Computed values

[TASK] trigonal GaB2NP2 in No. 156, at the lattice parameters of GaB2NAs2: calculated direct band gap = 1.147 eV
[PBEsol0] InGa3P4 in P-43m, on the lattice of InGa3As4: calculated direct band gap = 2.061 eV
[B3PW91] rhombohedral InAlSb2 in No. 160: calculated direct band gap = 1.354 eV
[vdW-DF-C09] Ruddlesden-Popper distrontium titanate in No. 139, shear strain of +2.25% between the [001] and [110] directions: calculated direct band gap = 2.122 eV
[HSE06+D3(BJ)] rhombohedral Na2PtI6 in No. 148, +1.5% uniaxial strain parallel to [11-20]: calculated direct band gap = 1.995 eV, elastic strain energy = 0.503 meV/atom, uniaxial stress (tension positive) = 0.326 GPa
[DFT-HSE06] tetragonal ScCuOSe in No. 129: calculated direct band gap = 2.415 eV
[DFT-PBEsol] TlSe3Cl in R3m: calculated direct band gap = 1.084 eV
[DFT-HSE06] tetragonal LaNaOSe in No. 129, at the lattice parameters of LaAgOSe: calculated direct band gap = 3.838 eV
[WC] tetragonal LaBiO2Se in No. 107, at the lattice parameters of LaBiO2Te: calculated direct band gap = 0.989 eV
[v2-sregTM] RbKCsTiOF5 in Imm2: calculated direct band gap = 4.474 eV
[DD-RSH-CAM] tetragonal CHN in No. 107: calculated direct band gap = 12.04 eV
[WC] monoclinic BaBiBS4 in No. 12: calculated direct band gap = 2.036 eV [measured: band gap 2.34 eV (experimental value quoted from Geng et al.)]
[DFT-HSE06] triclinic AlTeSe in No. 1: calculated direct band gap = 1.598 eV
[DD-RSH-CAM] hexagonal lanthanum sesquioxide, ε = +3% along [11-20], all other strain components zero: calculated direct band gap = 6.608 eV [measured: La2O3 (C-form, Ia-3): optical gap 5.6 eV (film, onset of strong absorption, UV absorption edge)]
[mBEEF] hexagonal zinc telluride in No. 186, -0.75% isotropic strain within the (10-10) plane: calculated direct band gap = 1.778 eV [measured: ZnTe (P63mc): band gap 2.3 eV (nanostructure, micro-photoluminescence of single nanowires at room temperature)]
[HISS] Cd2Hg3S5 in R3m: calculated direct band gap = 1.354 eV
[optB88-vdW] triclinic LuMoO4F in No. 2: calculated direct band gap = 3.777 eV
[DD-r²SCANH] rhombohedral BaLa2SnO6 in No. 146: calculated direct band gap = 6.114 eV
[rVV10] SeTe2 in P1, -1% biaxial strain in the (001) plane: calculated direct band gap = 0.197 eV
[HSE06+D3] SnBr4 in I-42m: calculated direct band gap = 4.033 eV
[TM] titanium(IV) oxide(B), -0.5% uniaxial strain parallel to [010]: calculated direct band gap = 3.049 eV [measured: unstrained TiO2 (anatase, I41/amd): smallest direct gap 3.98 eV (experiment quoted from earlier work)]
[PBE0] ZrPtPb in F-43m: calculated direct band gap = 2.676 eV
[CAM-B3LYP] hexagonal CsCaP in No. 189 (remark: doubtful): calculated direct band gap = 2.796 eV
[GAM] monoclinic dilithium peroxide (LiO) in No. 12, ε = -3.6% along [010], all other strain components zero: calculated direct band gap = 2.924 eV [measured: unstrained LiO (P63/mmc): optical gap 3.0 eV (powder, 295 K, UV/Vis diffuse reflectance)]